First-principles data

Task: estimate the r2SCAN+D3(BJ) result for NaH₂I (space group P2₁/m) (remark: doubtful).
Answer: hole mass (harmonic mean over directions) 1.281 m_e

Q: What does PET-MAD-S 1.6 (machine-learned potential) give for RbPN₂ (space group Fd-3m)?
A: The volume is 13.1 Å³/atom.

Task: estimate the r²SCAN result for BaMgO2 (space group P3121).
Answer: formation energy -2.81 eV/atom

Q: What does GGA-PBEsol give for Zr₂Pt₂S₂Te₅Se (space group Cm)?
A: The volume is 24.1 Å³/atom.

Task: estimate the GGA-PBEsol result for Cu2In (space group Cmcm) (+0.5% biaxial strain in the (001) plane).
Answer: density of states within about 0.2 eV of the Fermi level 0.279 states/eV per atom, energy relative to the unstrained cell 0.204 meV/atom and mean in-plane stress, positive in tension 0.457 GPa

Task: estimate the mTASK result for Hf₄TaW₃Si₄ (space group I-42m) (-0.75% biaxial strain in the (001) plane).
Answer: density of states within about 0.4 eV of the Fermi level 0.392 states/eV per atom

Task: estimate the r²SCAN result for Ta₂NbCN₂ (space group Pm).
Answer: electron-phonon coupling constant λ 0.357 and electrons' mean free path at 300 K 8.255 nm

Q: What does r²SCAN give for CuZnIn (space group F-43m) (on the lattice of PtZnIn)?
A: The lowest optical phonon at the zone centre (negative if imaginary) is 100.6 cm⁻¹, the electron-phonon coupling constant λ is 0.523 and the electrons' mean free path at 300 K is 12.12 nm.

Q: What does r²SCAN give for NaIrTe₂ (space group P6₃/mmc) (+1.5% biaxial strain in the (0001) plane)?
A: The volume is 26.5 Å³/atom.

Task: estimate the PET-MAD-S 1.6 (machine-learned potential) result for PdPt₃S₄ (space group C2/m).
Answer: formation energy -0.25 eV/atom

Task: estimate the GGA-PBEsol result for MgLa₂ZrO₆ (space group C2/m).
Answer: electron effective mass 2.19 m_e

Q: What does PET-OMAD-S (machine-learned potential) give for Al₃NPAs (space group P3m1) (+1% uniaxial strain along [1-100]) (remark: without LO-TO splitting)?
A: The highest zone-center phonon is 674 cm-1.

Task: estimate the SevenNet-0 (machine-learned potential) result for MgHf₄InC₂ (space group P-6m2).
Answer: formation energy -0.65 eV/atom

Q: What does r²SCAN give for SrAgSi₃ (space group I4mm) (+2.4% biaxial strain in the (110) plane)?
A: The lattice constant a is 4.396 Å, the lattice constant c is 10.49 Å, the density is 4.586 g/cm³, the mean distance to the nearest neighbour is 2.698 Å, the shortest distance from Ag to its first shell of neighbours is 2.597 Å and the longest distance from Ag to its first shell of neighbours is 2.610 Å.

Q: What does r2SCAN+D3(BJ) give for Ca3SrTaNbO9 (space group P3m1)?
A: The highest zone-centre vibration of the computed cell is 898.0 cm⁻¹.

Task: estimate the B1WC result for CsRbThBaS₄ (space group P2/m) (on the lattice of CsRbThPbS4).
Answer: calculated band gap 3.06 eV

Task: estimate the LDA result for ZrTaSi2Te2 (space group Imma).
Answer: density of states within about 0.4 eV of the Fermi level 0.347 states/eV per atom

Task: estimate the PBEsol+DMFT result for FeRh₂In (space group R-3m) (+2% biaxial strain in the (0001) plane) (remark: not the ground state).
Answer: largest lasting moment of a d shell in the paramagnet 3.059 μB and largest instantaneous moment of a d shell 3.168 μB

Q: What does GFN1-xTB (tight binding) give for ordered AlP₀.₈Sb₀.₂ (space group Imm2)?
A: The shear modulus (Hill average) is 34.07 GPa, the Young's modulus (Hill average) is 88.17 GPa, the Poisson's ratio (Hill average) is 0.294, the Vickers hardness (empirical estimate) is 5.145 GPa, the longitudinal speed of sound in a polycrystal is 6.367 km/s and the transverse speed of sound in a polycrystal is 3.440 km/s.

Task: estimate the DD-RSH-CAM result for Sc₂InAuO₆ (space group P-1).
Answer: calculated band gap 4.31 eV

Task: estimate the SCAN result for GaB₂NP₂ (space group P3m1).
Answer: hole mass (harmonic mean over directions) 0.371 m_e

Q: What does HSE give for Ga₂Al₄N₅P (space group P3m1) (remark: without LO-TO splitting)?
A: The highest zone-center phonon is 820 cm-1.

Task: estimate the r²SCAN result for BaPdNiSi (space group R3m) (on the lattice of BaPdNiGa).
Answer: mean distance to the nearest neighbour 2.664 Å and mean distance from the Si site to its 6 nearest neighbours 2.517 Å

Q: What does GGA-PBEsol give for Mg₆GeO₈ (space group Fm-3m)?
A: The elastic constant C44 is 121.1 GPa, the Poisson's ratio (Hill average) is 0.205, the longitudinal speed of sound in a polycrystal is 8.597 km/s, the transverse speed of sound in a polycrystal is 5.234 km/s and the elastic Debye temperature is 802.2 K.

Q: What does GGA-PBEsol give for ZrGaSi₂ (space group I4/mmm) (remark: without LO-TO splitting)?
A: The highest zone-center phonon is 286 cm-1.

Task: estimate the PBE0 result for ordered Al₀.₂₅In₀.₇₅P (space group P-43m) (-3% uniaxial strain along [111], other dimensions held).
Answer: calculated band gap 2.76 eV
Experimentally, Al0.25In0.75P (alloy, P63mc) has a band gap of 2.05 eV (nanostructure, 300 K, cathodoluminescence).

Task: estimate the MACE-MPA-0 (machine-learned potential) result for Hf₃ZrN₂S₂ (space group P3m1).
Answer: elastic constant C44 87.66 GPa, Poisson's ratio (Hill average) 0.274, longitudinal speed of sound in a polycrystal 5.243 km/s, transverse speed of sound in a polycrystal 2.924 km/s and elastic Debye temperature 395.5 K

Task: estimate the WC result for MgHfN2 (space group I41/amd).
Answer: energy relative to the R-3m structure -11.26 meV/atom

Q: What does SevenNet-0+D3(BJ) (machine-learned potential) give for LuScTi₂O₇ (space group C2)?
A: The shear modulus (Hill average) is 41.31 GPa, the Young's modulus (Hill average) is 111.9 GPa, the highest zone-centre vibration of the computed cell is 817.4 cm⁻¹, the energy of mixing from Lu2Ti2O7 and Sc2Ti2O7 in the C2/m structure is 0.349 meV/atom, the Poisson's ratio (Hill average) is 0.354 and the longitudinal speed of sound in a polycrystal is 6.214 km/s.

Task: estimate the r²SCAN result for CdZnSSe (space group P63mc) (remark: without LO-TO splitting).
Answer: highest zone-center phonon 329 cm-1

Task: estimate the GGA-PBEsol result for MgZrIrIn (space group F-43m) (+1.5% biaxial strain in the (001) plane).
Answer: volume 17.7 Å³/atom

Q: What does HSE give for Au₅InGe (space group P4/mmm)?
A: The calculated band gap is 0.00 eV.